{"formula": "orthorhombic ordered GeSe0.5Te0.5", "sg": "Pmn2_1", "case": "+1.2% (010) biaxial strain", "xc": "r2SCAN+rVV10", "longest Ge–X distance (X = first-shell neighbor) [Å]": 2.746, "εzz (z normal to the (010) plane) [%]": -0.581}
{"formula": "monoclinic C12H8AgN5O3", "sg": "C2", "case": "4.5 GPa", "xc": "HSE06+D3(BJ)", "mean atomic volume [A^3/atom]": 9, "lab value": "C12H8AgN5O3 (C2) at ambient pressure: volume 11.46 Å³/atom (293 K, diffraction)"}
{"formula": "SrCa2N2", "sg": "P-3m1", "xc": "PET-MAD-S 1.6 (machine-learned potential)", "modulus of rigidity (Hill average) [GPa]": 30.96, "isotropic Young's modulus in the Voigt–Reuss–Hill (VRH) scheme [GPa]": 80.55, "second-order elastic constant C11 [GPa]": 125.0, "second-order elastic constant C12 [GPa]": 52.50, "second-order elastic constant C13 [GPa]": 53.62, "second-order elastic constant C33 [GPa]": 68.24}
{"formula": "trigonal Pd3Pt2Si4", "sg": "P3m1", "xc": "WC", "remark": "doubtful: it includes the strain energy of another functional's geometry", "formation energy from the elements [eV/atom]": -0.4}
{"formula": "tetragonal Al5Ni4Ti", "sg": "P4/mmm", "xc": "SevenNet-0 (machine-learned potential)", "mean atomic volume [A^3/atom]": 13}
{"formula": "rhombohedral GaRu2Mn", "sg": "R-3m", "case": "+0.75% (10-10) biaxial strain", "xc": "PET-OMat-S (machine-learned potential)", "mean atomic volume [A^3/atom]": 14}
{"formula": "rhombohedral AlMoO2", "sg": "R-3m", "xc": "GGA-PBEsol", "formation energy from the elements [eV/atom]": -1.7}
{"formula": "orthorhombic Pt3Pd3V2", "sg": "Fmmm", "xc": "HSE06", "theoretical energy band gap [eV]": 0.0}